At the r2SCAN meta-GGA level, Mo2TiSi3 in Amm2 (-1.5% uniaxial strain along [010]) shows an atomic volume of 14.1 Å³/atom.
At the GFN1-xTB (tight binding) level, GaAlP2 in Pmm2 shows an atomic volume of 21.9 Å³/atom.
According to r2SCAN meta-GGA, HfCo₂Au in P4/mmm has an atomic volume of 14.2 Å³/atom.
According to r²SCAN+rVV10, CoAl2 in Fm-3m has an atomic volume of 14.6 Å³/atom.
According to MACE-MPA-0 (machine-learned potential), La2NbAsO8 in I-4m2 has an atomic volume of 16.2 Å³/atom.
Experimentally, CoPt3 (Pm-3m) has a volume of 14.06 Å³/atom (diffraction). At the HSE12s level, CoPt₃ in C2/m shows an atomic volume of 14.8 Å³/atom.
According to MS-B86bl, Ag₂HgSiSTe₃ in Cm has an atomic volume of 29.9 Å³/atom.
According to HSE06 hybrid DFT, Sc₂InGaN₄ in P4mm has an atomic volume of 11.3 Å³/atom.